Calculated properties

compound  space group  method  result  experiment
antiperovskite Mn3RhN  Pm-3m  r²SCAN  volume 12.1 Å³ per atom  volume = 12.21 Å³/atom (diffraction)
Si2 Sn1 Te6  C2/c  r2SCAN+rVV10  avg. Bader charge (Sn) 0.71 e; avg. Bader charge (Si) 0.75 e; avg. Bader charge (Te) -0.37 e  -